DFT results

Formula	Symmetry	Case	Theory	Remark	Calculated E_g [eV]	expt.
rhombohedral Y₂Sc₂Al₃N₇	R-3m, #166	+1.8% [1-100]/[0001] shear strain	DFT (PBE)	-	0.36	-
tetragonal BAlN₂	P-4m2, #115	-	GW (G₀W₀@PBE)	-	4.48	-
PbAs2O2Te2	R-3m	-	r²SCAN+rVV10	-	0.74	-
rhombohedral ordered In₀.₅Ga₀.₅Te	R3m, #160	-	PBE+D3(BJ)	doubtful: the gap is so narrow that the bands may be crossed or inverted	0.07	-
Ga5P2As2Sb	Imm2	-	HSE06 hybrid DFT	-	1.33	-
rhombohedral ordered Ga₁.₅Al₀.₅O₃	R3, #146	ε = +1.5% along [0001], all other strain components zero	HSE06@PBE	-	4.91	Ga1.5Al0.5O3 (alloy, monoclinic beta, C2/m): band gap = 5.15 eV (film, XPS energy loss onset)
rhombohedral ordered Al₀.₇₅In₀.₂₅N	R-3m, #166	external pressure of 20 GPa	DFT (PBEsol)	-	3.23	-
orthorhombic Fe₂OF₃	Cmcm, #63	ε_biax = +1% in the (001) plane, all other strains zero	DFT (PBE)	not the ground state	0.00	-
K2BiNbO6	Fm-3m	-	DFT (PBEsol)	doubtful	0.46	-
monoclinic Hf₂Ti₃B₂C₃	Cm, #8	ε_biax = +1% in the (010) plane, all other strains zero	DFT-LDA	-	0.00	-
tetragonal ordered ZnS₀.₅Se₀.₅	P-4m2, #115	+1.5% isotropic strain within the (110) plane	GW (G₀W₀@PBE)	-	2.16	-
trigonal ordered W₀.₅Mo₀.₅S₀.₅Se₁.₅	P3m1, #156	-2% isotropic strain within the (0001) plane	GLLB-SC	-	1.22	-
cubic ordered Hf₀.₇₅Ti₀.₂₅N	Pm-3m, #221	uniaxially strained by -1.2% along [111]	DFT (PBEsol)	-	0.00	-
orthorhombic MnFeNi₂	Pmmm, #47	-2% isotropic strain within the (001) plane	LDA (VWN)	-	0.00	-
LuScSi2S7	C2	at 8 GPa	PW91	-	1.53	-
tetragonal ordered ZrGe₀.₅Si₀.₅O₄	I-4, #82	ε = +2.4% along [110], all other strain components zero	HSE06@PBE	-	5.81	-
monoclinic LiCrS₂	C2/m, #12	uniaxially strained by -0.5% along [001]	DFT (PBEsol)	-	0.78	-
hexagonal Nb₅P₆	P6₃/mcm, #193	+1.5% isotropic strain within the (0001) plane	LAK	-	0.00	-
InAl3P2As2	P3m1	on the lattice of GaAl3P2As2	HSE06 hybrid DFT	-	1.46	-
cubic magnesium oxide	Fm-3m, #225	-2.4% isotropic strain within the (001) plane	HSE06@PBE	-	6.49	unstrained MgO (rock-salt, Fm-3m): band gap = 7.8 eV (approximate)
orthorhombic GaAl₂BN₄	Amm2, #38	-	r²SCAN+D3(BJ)	-	2.36	-
defect chalcopyrite HgGa2Te4	I-4	-	PBE+D3(BJ)	-	0.81	-
triclinic ordered Mg₀.₅Zn₀.₅Te	P1, #1	ordered, space group Cm, 58% unlike pairs	r2SCAN meta-GGA	-	2.18	-
InAlGa2O6	R3	-	HSE06 hybrid DFT	-	4.44	-
B2 RuSc	Pm-3m, #221	-	WC	-	0.00	-
Ta3NbO10	Pm	-	HSE06@PBE	-	3.74	-
tetradymite-type Sb2SeTe2	R-3m	-0.8% biaxial strain in the (0001) plane	DFT-LDA	-	0.00	unstrained Sb2SeTe2 (R-3m): band gap = 0.34 eV (296 K, optical transmission)
GaAlO3	Cm	+1.5% biaxial strain in the (001) plane, other dimensions held	PBE+D3(BJ)	-	2.99	GaAlO3 (alloy, R-3c): band gap = 6.45 eV (film, XPS energy-loss onset)
rock-salt indium nitride	Fm-3m, #225	-	PBE+SOC	doubtful: so small a gap may close between the k-points	0.02	InN (P63mc): band gap = 0.69 eV
tetragonal CuTlSe₂	I-42d, #122	-0.75% isotropic strain within the (001) plane	DFT (PBEsol)	-	0.00	-
cubic lanthanum aluminate	-	+2% isotropic strain within the (001) plane	HSE06 hybrid DFT	-	4.45	unstrained LaAlO3 (rhombohedral perovskite, R-3c): band gap = 5.5 eV (single crystal, 300 K, VUV optical absorption)
trigonal MnFe₂Ni₉	P-3m1, #164	+0.75% isotropic strain within the (0001) plane	WC	-	0.00	-